DFT results

compound & space group & system & theory & remark & result & lab value \\
\hline
Sc$_{3}$Ir$_{5}$Ga$_{2}$ & R-3m, No. 166 & - & DFT-PBE & - & ΔH$_{f}$ -0.82 eV atom⁻¹ & - \\
Mn(OH)$_{3}$ & Cc, No. 9 & - & r²SCAN+U+rVV10 & - & ΔH$_{f}$ -1.41 eV atom⁻¹ & Mn(OH)3 (phase not stated): formation enthalpy -212 kcal/mol (298 K, precipitated) \\
BOF & Cmc2$_{1}$, No. 36 & - & r²SCAN+rVV10 & - & average volume per atom 9.8 A^3/atom & - \\
Eu$_{2}$Pd$_{5}$Au & P4/mmm, No. 123 & - & DFT-r2SCAN & - & ΔH$_{f}$ -0.61 eV atom⁻¹ & - \\
Rb$_{2}$NaMoF$_{6}$ & Fm-3m, No. 225 & - & r²SCAN+U & - & average volume per atom 16.0 A^3/atom & volume 16.08 Å³/atom (diffraction) \\
LiCaVO$_{4}$ & I2$_{1}$2$_{1}$2$_{1}$, No. 24 & gap: own, wavelength: 589, thickness: 500 & r²SCAN+U with independent particles and r²SCAN+U's gap, where absorption reaches 1 per μm & by direct transitions alone, 0.16 eV above the indirect gap & photon energy at α = 1 × 10⁴ cm⁻¹ 4.16 eV & - \\
Sc$_{2}$MnPt & Fm-3m, No. 225 & - & DFT-r2SCAN & - & magnetic moment per atom 0.98 μB per atom & - \\
CsNaSn$_{2}$ & P2$_{1}$/c, No. 14 & - & DFT-HSE06 & - & calculated E$_{g}$ 1.23 eV & - \\
LuOF & P4/nmm, No. 129 & - & DFT-r2SCAN & - & ρ 8.92 g/cc; formation energy with respect to competing phases 113 meV/atom; cohesive energy per atom 6.72 eV atom⁻¹ & - \\
KBi2OF5 & Cccm & - & DFT-PBE & - & ρ 6.29 g/cc; formation energy with respect to competing phases 28 meV/atom; cohesive energy per atom 3.95 eV atom⁻¹ & - \\
CsMnWBr$_{6}$ & F-43m, No. 216 & - & r²SCAN+rVV10 & - & ρ 4.88 g/cc; formation energy with respect to competing phases 225 meV/atom; cohesive energy per atom 3.32 eV atom⁻¹ & - \\
Ti2VF9 & P2/m & - & r²SCAN+U & - & ΔH$_{f}$ -3.51 eV atom⁻¹ & - \\